First-principles data

Cu2ZnAl2 (Pmmn), (100) surface, 4.1 Å film by HISS -> calculated band gap 0.00 eV
WP2(110) (C2/m), 8.7 Å film by HSE06 -> calculated band gap 0.00 eV [experimental value: bulk WP2 (Cmc21): band gap = 0 eV (a metal, no gap)]